Computed values

With r2SCANh, we obtain for cubic AuAl5S8 in #216 an average volume per atom of 18 Å³/atom.
Calculations on SrGe7N10 in Pc with hybrid DFT (HSE06) yield an average volume per atom of 14 Å³/atom.
Calculations on NaCu2VS4 in P-42m with DFT (r2SCAN) yield an average volume per atom of 25 Å³/atom.
With hybrid DFT (HSE06), we obtain for rhombohedral Pb2SeS in #166 an average volume per atom of 28 Å³/atom.
Calculations on Ga4V2O11 in P21/c with DFT (r2SCAN) yield an average volume per atom of 13 Å³/atom.
With DFT (r2SCAN), we obtain for trigonal SrSn2 in #164 an average volume per atom of 33 Å³/atom.
With DFT (r2SCAN), we obtain for tetragonal Hf2Zr2CuHg in #123 an average volume per atom of 20 Å³/atom.
With DFT (r2SCAN), we obtain for B2 WMo an average volume per atom of 16 Å³/atom.
With HSE06+D3, we obtain for zincblende cuprous hydride an average volume per atom of 8 Å³/atom. Experimentally, CuH (P63mc) has a volume of 8.36 Å³/atom (diffraction).
With r2SCAN+rVV10, we obtain for Mo3Te2Se4 in Cm an average volume per atom of 23 Å³/atom.
With r2SCAN+rVV10, we obtain for monoclinic Ge2OsTe2 in #14 an average volume per atom of 22 Å³/atom.
With r2SCAN+rVV10, we obtain for trigonal K5Na2Ca2Te3 in #164 an average volume per atom of 49 Å³/atom.
With DFT (r2SCAN), we obtain for Mo4ReSi3 in I4/mcm an average volume per atom of 14 Å³/atom.
With r2SCAN+U, we obtain for monoclinic Ag4Ni2(TeO6)(TeO3) in #8 an average volume per atom of 14 Å³/atom.
Calculations on triclinic zinc metatitanate (ZnTiO3) in #1 with r2SCANh yield an average volume per atom of 10 Å³/atom.
Calculations on hexagonal TiAl5 in #182 with DFT (r2SCAN) yield an average volume per atom of 16 Å³/atom.